Simulation summary

When Al<sub>3</sub>GaSc<sub>3</sub>N<sub>7</sub> in #160 is calculated with MS0, the harmonic average of the effective mass of holes over crystal directions is 0.714 m_e.

We ran GFN1-xTB (tight binding) on SnGe in P63mc and found that its cell volume per atom is 28.3 Å³ per atom.

When Ag<sub>3</sub>K<sub>2</sub>CsC<sub>6</sub> in #12 is calculated with GW (G₀W₀@r2SCAN), the calculated energy band gap is 4.38 eV.

When Sr<sub>2</sub>OTe in #129 (at 2 GPa) is calculated with r²SCAN, the absorption edge at α = 10 μm⁻¹ is 3.473 eV, the reflectivity R(λ = 589 nm) is 16.92 %, the refractive index n (λ = 589 nm) is 2.398, the Im(ñ) at 589 nm is 0.000, the refractive index n (λ = 193 nm) is 1.907 and the Im(ñ) at 193 nm is 1.689.

We ran HISS on PbNiK<sub>2</sub>O<sub>4</sub> in #10 (spins alternating (001) planes) (remark: doubtful: it includes the strain energy of another functional's geometry) and found that its energy with respect to the ferromagnetically initialized state is 0.27 meV per Ni atom.

We ran GGA-PBEsol on Au<sub>2</sub>Mo in #63 and found that its E<sub>form</sub> is 0.24 eV atom⁻¹.

We ran mBJ on Ag<sub>3</sub>AsSe<sub>3</sub> in #161 (+1.5% biaxial strain in the (0001) plane, other dimensions held) and found that its conduction-band effective mass is 0.50 m_e.

We ran HSE on beta-tridymite SiO<sub>2</sub> and found that its cell volume per atom is 16.9 Å³ per atom. In experiments on SiO2 (P63/mmc), the volume is 15.23 Å³/atom (diffraction).

When Pb<sub>2</sub>Cd<sub>2</sub>S<sub>2</sub>SeTe in #38 (on the lattice of Cd2Hg2S2SeTe) is calculated with r²SCAN, the harmonic average of the effective mass of holes over crystal directions is 0.410 m_e.

When Ga<sub>2</sub>SiSe in #39 is calculated with r²SCAN (remark: doubtful), the conduction-band effective mass is 0.10 m_e.

We ran optPBE-vdW on Fe<sub>2</sub>TaAl<sub>5</sub>Ti in #8 and found that its density of electronic states g(E) within roughly 0.2 eV on either side of the Fermi level is 0.706 states/eV per atom, its spin polarization near E<sub>F</sub> is 10.49 % and its largest single-site spin moment (m<sub>max</sub>) is 1.254 μB.

We ran MGGAC on MnK<sub>3</sub>Cl<sub>5</sub> in #140 (spins alternating (101) planes) and found that its largest single-site spin moment (m<sub>max</sub>) is 4.490 μB.

When Cs<sub>2</sub>GeClBr<sub>3</sub> in #71 (-1% biaxial strain in the (001) plane) is calculated with r²SCAN, the cell volume per atom is 37.0 Å³ per atom.

We ran r²SCAN on CuRhSrGe<sub>2</sub> in #119 and found that its density is 7.007 g/cm^3, its average nearest-neighbor distance is 2.628 Å, its length of lattice vector a is 4.233 Å, its c lattice constant is 10.56 Å and its mean distance d<sub>avg</sub> of the 4 nearest atoms from the Rh site is 2.460 Å.

We ran r²SCAN on HgCd<sub>5</sub>Se<sub>4</sub>Te<sub>2</sub> in #156 and found that its lowest ω<sub>opt</sub>(Γ) (< 0 if imaginary) is 17.82 cm-1.

When ordered NiS<sub>0.5</sub>Se<sub>0.5</sub> in #115 (on the lattice of Pt2SSe) is calculated with GAM, the density of electronic states g(E) within roughly 0.2 eV on either side of the Fermi level is 1.066 states/eV per atom, the ⟨v<sub>F</sub>⟩ is 1.376 10⁵ m/s and the spin polarization near E<sub>F</sub> is -36.09 %.